Simulation summary

compound	symmetry	case	expt.	method	remark	result
fergusonite LaNbO4	C2/c, #15	-	band gap 4.35 eV (monoclinic fergusonite, powder, UV-vis diffuse reflectance)	HSE06	-	calculated widest gap near the Fermi level 5.293 eV; calculated gap between filled and empty levels 5.293 eV
Cu2MgSSe3Si	Cm, #8	-	-	r2SCAN	-	lattice constant a 7.915 Å; lattice constant b 7.936 Å; lattice constant c 6.627 Å
BaBiCa	P4/nmm, #129	-	-	PBEsol	-	volume 37.6 Å³/atom
Al3AuSi2Y3	P31m, #157	neutral native Si interstitial, 27-atom supercell, referenced to the pure elements	-	HSE06	doubtful: it includes the strain energy of another functional's geometry	formation energy 3.09 eV
LaMo2O8Rb	P4/nnc, #126	neutral O vacancy, supercell of 24 atoms	-	PBEsol	-	calculated widest gap near the Fermi level 2.520 eV; calculated gap between filled and empty levels 1.081 eV
Ba2CaSnTe4	P2/m, #10	-	-	PBEsol	-	volume 36.4 Å³/atom
SnGa2O4	Ama2	N substituting for O (site 1 of 3), 1 in 24	-	HSE06	-	calculated widest gap near the Fermi level 2.596 eV; calculated gap between filled and empty levels 1.022 eV; net spin moment of the cell 1 μB; largest spin moment on one atom 0.403 μB
Cr	Pm-3n	Al substituting for Cr (12-fold site), 1 in 32	-	PET-OMAD-S (machine-learned potential)	-	substitution energy -0.31 eV
Co2Ni3	C2/m, #12	-	-	PBEsol	-	net magnetic moment 1.04 μB/atom
CaS2Y	P6_3/mmc, #194	(11-20) surface, 5.8 Å thick layer	-	LDA	-	density of states within about 0.2 eV of the Fermi level 0.624 states/eV per atom
Ni2Si6Ti	P-3m1, #164	(10-10) surface, 9.6 Å thick layer	-	r2SCAN	-	calculated band gap 0.00 eV
UO2F2	R-3m	-	-	r2SCAN+rVV10+SOC	-	hole mass (harmonic mean over directions) 3.439 m_e